According to rev-vdW-DF2, SnMoS₂Se₂ (space group P3m1) has a volume of 22.0 Å³ per atom.
According to rSCAN, 1T-palladium ditelluride (at 6 gigapascals) has a volume of 23.1 Å³ per atom. Experiment gives PdTe2 (P-3m1) at ambient pressure a volume of 23.90 Å³/atom (113 K, diffraction).